DFT results

TiNb2C [P6_3/mmc] | LDA | computed E_g 0.00 eV
D022 TiAl3 [I4/mmm], +1.5% biaxial strain in the (001) plane | PBEsol | average DOS within approximately ±0.2 eV of the Fermi level 0.474 states/eV per atom | Fermi velocity averaged over the Fermi surface 4.314 10⁵ m/s | direction-averaged ω_p 4.128 eV | bare in-plane plasma frequency ω_p,ab 4.223 eV | c-axis unscreened plasma energy 3.933 eV | ρ × λ (directional average) 14.30 10⁻¹⁶ Ω m²
L12 LaPd3 [Pm-3m] | PET-OMAD-S (machine-learned potential) | atomic volume 17.6 Å³/atom; vs measured: volume 18.98 Å³/atom (diffraction)
WTiC2 [P-6m2] | r2SCAN | bulk resistivity at room temperature 76.1 micro-ohm cm
NiSi2 [Fm-3m] | LDA | lowest zone-center optical phonon frequency (negative if imaginary) 313.2 cm^-1
TaTiC2 [P-4m2] | r2SCAN | bulk resistivity at room temperature 14.6 micro-ohm cm
B1 potassium bromide | PBE | Hill-averaged Poisson ratio 0.265 | polycrystalline longitudinal sound velocity 2.996 km/s | aggregate shear-wave velocity V_S 1.694 km/s | Debye temperature Θ_D from the average sound velocity 167.1 K; vs measured: Poisson's ratio 0.3 (rocksalt), longitudinal speed of sound 3.051 km/s (rock salt, single crystal, 300 K, Hill average of single-crystal constants, ultrasonic pulse), transverse speed of sound 1.696 km/s (rock salt, single crystal, 300 K, Hill average of single-crystal constants, ultrasonic pulse), Debye temperature 171 K (calorimetric)
Hf2CN [P-6m2] | PBEsol | phonon resistivity ρ_ph perpendicular to c at T = 300 K 30.01 micro-ohm cm | ρ_ph(300 K) along c 17.72 micro-ohm cm | electron-phonon coupling constant λ 0.396 | 300 K electron mean free path 8.013 nm